[PBEsol] TaNb (space group Cmme), on the lattice of TaW: electron-phonon interaction constant lambda = 1.064, mean free path of electrons at 300 K = 3.272 nm [measured: unstrained TaNb (alloy, Im-3m): electron–phonon coupling constant 0.78 (by McMillan's formula, from measured Tc and Debye temperature)]
[r2SCAN] YRhAuAg (space group Pmmm, orthorhombic): electron-phonon interaction constant lambda = 0.075, mean free path of electrons at 300 K = 57.01 nm
[r2SCAN] orthorhombic CoP: electron-phonon interaction constant lambda = 0.327, mean free path of electrons at 300 K = 5.946 nm
[PBEsol] Ti4AuSnC2 (space group P-6m2, hexagonal), at the lattice parameters of V4AuSnC2 (remark: doubtful): electron-phonon interaction constant lambda = 0.518